Simulation summary

According to PBEsol+U, SrTiO3 (R3m) (remark: doubtful) has a mean atomic volume of 11.9 Å3/atom. As measured, SrTiO3 (Pm-3m) has a volume of 11.91 Å³/atom (diffraction). According to r²SCAN, ZnIn3AsSe4 (P1) (P1 order with 50% unlike pairs) has a mean atomic volume of 28.0 Å3/atom. At the r²SCAN level, CoPtAuAgSn4 (Cm) shows a mean atomic volume of 20.5 Å3/atom. According to MACE-MPA-0 (machine-learned potential), Sc₂InGaO₆ (R-3, no. 148) (R-3 order with 33% unlike pairs) has a mean atomic volume of 12.7 Å3/atom. According to MACE-MPA-0 (machine-learned potential), Mn2CoGe (P4/mmm) (+1.5% biaxial strain in the (001) plane) has a mean atomic volume of 12.4 Å3/atom. At the rigid-ion Morse (force field) level, anticotunnite Li₂O (+0.75% uniaxial strain along [001]) shows a mean atomic volume of 7.8 Å3/atom. Measurements on unstrained Li2O (Fm-3m) find a volume of 8.22 Å³/atom (diffraction). At the GGA-PBEsol level, Na₆Si₂O₇ (P2/c, no. 13) (-1% biaxial strain in the (001) plane) shows a mean atomic volume of 13.2 Å3/atom. At the r²SCAN level, Fe₂Co₂Pt₅Au₃ (Cm, no. 8) shows a mean atomic volume of 14.9 Å3/atom. According to PBEsol+D3(BJ), CdH₂ (P4₂/mnm, no. 136) has a mean atomic volume of 10.9 Å3/atom. At the vdW-DF3-opt1 level, Sr2Au3AlGe4 (P-4m2) shows a mean atomic volume of 21.0 Å3/atom. According to LDA, CH₃N₃O₂Se (P-1, no. 2) (at 2 GPa) has a mean atomic volume of 10.0 Å3/atom. According to PET-MAD-S 1.6 (machine-learned potential), PtPd₂Cu (P4/mmm, no. 123) has a mean atomic volume of 14.2 Å3/atom.